Calculated properties

[r²SCAN+D4] ordered Mg0.5Zn0.5O [Pmmn, #59]: mean atomic volume = 9.4 Å³ per atom
[EAM (force field)] Pd3FeAg2 [P4/mmm, #123] (remark: doubtful: it relaxed to a cell whose proportions differ from the given one's by over 8%): mean atomic volume = 14.9 Å³ per atom
[mBEEF] MgHf2 [C2/m, #12]: mean atomic volume = 21.9 Å³ per atom
[optB86b-vdW] AgZn3 [I4/mmm, #139]: mean atomic volume = 15.1 Å³ per atom
[DFT-LDA] ScIr3Al2 [P4/mmm, #123]: mean atomic volume = 14.1 Å³ per atom
[r²SCAN] W4Si3Ge [C2/m]: mean atomic volume = 14.9 Å³ per atom
[r²SCAN] Ca4TeSe3 [Pm-3m]: mean atomic volume = 27.8 Å³ per atom
[GGA-PBEsol] IrNi [P4/mmm]: mean atomic volume = 12.3 Å³ per atom
[MS-B86bl] VMn2 [I4/mmm]: mean atomic volume = 11.3 Å³ per atom
[r²SCAN] gamma'-MoC [P6_3/mmc, #194], P = 12 GPa: mean atomic volume = 10.1 Å³ per atom
[HISS] TiWAl [P63/mmc]: mean atomic volume = 15.3 Å³ per atom
[r²SCAN] Ti2ZnN MAX phase, +2.4% uniaxial deformation along [1-100]: mean atomic volume = 13.2 Å³ per atom
[GGA-PBEsol] Zr5NbAu2 [P-4m2]: mean atomic volume = 19.7 Å³ per atom
[GGA-PBEsol] MnCuP4 [P2/m, #10]: mean atomic volume = 13.4 Å³ per atom
[r²SCAN+rVV10] ordered WS0.5Se1.5 [P-1, #2]: mean atomic volume = 20.6 Å³ per atom
[r²SCAN] Ba2CaRuSe6 [I4/m, #87]: mean atomic volume = 27.6 Å³ per atom
[r²SCAN] FePdPt2 [P4/mmm, #123], -0.75% uniaxial deformation along [110]: mean atomic volume = 14.6 Å³ per atom
[optB86b-vdW] CaZnN [P4_2/mmc, #131]: mean atomic volume = 16.3 Å³ per atom
[HSE] CdGePAs [I2_12_12_1, #24]: mean atomic volume = 23.9 Å³ per atom
[Stillinger-Weber (force field)] ordered Cd0.2Hg0.4Zn0.4Se [I-4m2, #119]: mean atomic volume = 25.8 Å³ per atom
[HSE] Heusler MnPd2Ge: mean atomic volume = 15.0 Å³ per atom
[SevenNet-l3i5 (machine-learned potential)] MgCdZnWO6 [R3, #146]: mean atomic volume = 11.8 Å³ per atom
[optPBE-vdW] SrLaAg2P2 [P-3m1, #164]: mean atomic volume = 23.4 Å³ per atom
[SevenNet-l3i5 (machine-learned potential)] ordered Hg0.25Cd0.75S0.75Te0.25 [R3m, #160]: mean atomic volume = 28.6 Å³ per atom
[MACE-MPA-0 (machine-learned potential)] HfMnFe6Al4 [C2/m]: mean atomic volume = 12.5 Å³ per atom
[BLYP] bcc Nb, -1.5% uniaxial deformation along [001]: mean atomic volume = 18.7 Å³ per atom [lab value: unstrained Nb (Im-3m): volume = 18.07 Å³/atom (diffraction)]
[GGA-PBEsol] β-Ga2Se3, under biaxial strain of +0.8% in the (001) plane: mean atomic volume = 24.7 Å³ per atom [lab value: unstrained Ga2Se3 (Cc): volume = 24.56 Å³/atom (diffraction)]
[DFT-LDA] Ga3BP4 [P-4m2, #115], under biaxial strain of +1.5% in the (001) plane: mean atomic volume = 18.0 Å³ per atom
[DFT-LDA] ordered Ba3Mg0.5Zn0.5O4 [R32, #155]: mean atomic volume = 17.6 Å³ per atom
[GGA-PBEsol] NiPtAg2O4 [P2/m, #10], +1.5% uniaxial deformation along [010]: mean atomic volume = 12.7 Å³ per atom
[r²SCAN+SOC] Mg2MoPt3 [P4/mmm, #123]: mean atomic volume = 15.3 Å³ per atom
[r²SCAN+D3(BJ)] AgAuCl4 [C2/c]: mean atomic volume = 24.3 Å³ per atom [lab value: volume = 24.88 Å³/atom (diffraction)]